DFT results

| Formula | Space group | System | experiment | Method | Remark | Result |
|---|---|---|---|---|---|---|
| (11-20) trigonal ordered Cd0.5Zn0.5Te surface | P3m1 | t_film = 8.8 Å | - | HSE06@PBE | - | EA 3.35 eV |
| monoclinic Ga2S3 | Cc | - | formation enthalpy = -1.07 eV/atom (298 K, thermochemical tables) | LDA | doubtful: it includes the strain energy of another functional's geometry | formation enthalpy -0.73 eV per atom |
| trigonal Zn3Si2GeN6 | P31m | - | - | PET-MAD-S 1.6+D3(BJ) (machine-learned potential) | - | V/N 10.7 Å³ per atom |
| (11-20) rhombohedral RuIr surface | R-3m | t_film = 8.1 Å | - | PW91 | - | work function 4.35 eV |
| monoclinic Bi2Te2Se | P2/m | - | Bi2Te2Se (kawazulite, R-3m): density = 7.5 g/cm³ | PBE+D3(BJ) | - | lattice parameter a 7.435 angstrom; length of lattice vector b 4.301 angstrom; cell length c 10.20 angstrom; ρ_calc 7.866 g/cc; average nearest-neighbor distance ⟨dNN⟩ 2.984 angstrom; angle β between the conventional lattice vectors a and c 103.2 ° |
| orthorhombic Sc2InN3 | Immm | Va(Sc)^0 defect, periodic cell with 30 atoms | - | PBE | doubtful: the moment doesn't fit the electron count, so bands are partly filled on this k-mesh | calculated largest eigenvalue gap in the neighborhood of the Fermi level 1.606 eV; calculated gap between the highest occupied and lowest unoccupied levels 0.000 eV |
| cubic MgAl2S4 (magnesium thioaluminate) | Fd-3m | Va(Mg)^0 defect, 28-atom supercell, referenced to the pure elements | - | PET-OMat-S (machine-learned potential) | - | formation energy 5.02 eV |
| C40 NbSi2 | P6422 | (0001) surface, 13.1 Å film | NbSi2 (P6222): work function = 4.2 eV | revPBE | - | work function 3.90 eV |
| AlGaN2 | P3m1 | Pb substituting for Ga, 1 in 9 | - | r2SCAN | - | lattice parameter a 3.173 angstrom; cell length c 5.177 angstrom; mean distance between the dopant and its 4 nearest neighbours 2.241 angstrom; change in cell volume per atom 3.432 % |
| PtCuAl4 | I422 | (100) surface, 12.3 Å film | - | PBE | - | average DOS within approximately ±0.2 eV of the Fermi level 0.427 states/eV per atom |
| Mn2PdNi | P4/mmm | - | - | PET-OMat-S (machine-learned potential) | - | formation enthalpy -0.12 eV per atom |
| triclinic Mg4SnGeSi2N8 | P1 | - | - | PBEsol | - | V/N 11.7 Å³ per atom |
| monoclinic LaScTiBiO6 | Pm | - | - | LDA | doubtful: it includes the strain energy of another functional's geometry | formation enthalpy -3.09 eV per atom |
| Ba2Mn2Bi2O | P63/mmc | - | - | HSE06 | not the ground state | highest spin moment of any atom 3.849 Bohr magnetons |
| CsK3Cl4 | Im-3m | - | - | LDA | - | ⟨ε∞⟩ 2.918; long-wavelength index of refraction (isotropic average) 1.708; optical anisotropy Δn (ne − no) 0.000 |
| B20 CoGe | P213 | - | a = 4.637 Å (FeSi type (B20)) | PBE | - | lattice parameter a 4.638 angstrom |
| monoclinic FeNiB2 | C2/m | Fe(Ni)^0 defect, 24-atom supercell, referenced to the pure elements | - | r2SCAN | doubtful: it includes the strain energy of another functional's geometry | formation energy 0.19 eV |
| monoclinic TaMoS4 | Pm | nanosheet, layer count 1 | - | PBE+D3(BJ) | - | work function 5.90 eV |
| monoclinic LiBiBr4 | C2/m | nanosheet, layer count 1 | - | HSE06@PBE | - | E_vac − E_VBM 7.54 eV |
| Na2PdC2 | P-3m1 | B substituting for C, 1 in 12 | - | PBE | doubtful | total magnetic moment per cell 1 Bohr magnetons; highest spin moment of any atom 0.255 Bohr magnetons |
| zinc-blende BP | F-43m | - | electronic permittivity = 8.2 (zinc-blende), refractive index = 3.34 (at 458 nm, 298 K, Brewster angle) | LDA | doubtful | ⟨ε∞⟩ 9.164; long-wavelength index of refraction (isotropic average) 3.027 |
| Td-tantalum iridium telluride | - | nanosheet, 2L | - | LDA | - | work function 4.64 eV |
| In4Te2SeS | Pm | - | - | PBE+D3(BJ) | - | bulk modulus B 25 GPa |
| (110) D03 Fe3Ni surface | - | t_film = 7.9 Å | - | PBEsol | - | average nearest-neighbor distance ⟨dNN⟩ 2.394 angstrom; extent of the slab's atomic coordinates along the surface normal 5.945 angstrom; closest atom–atom distance 2.365 angstrom |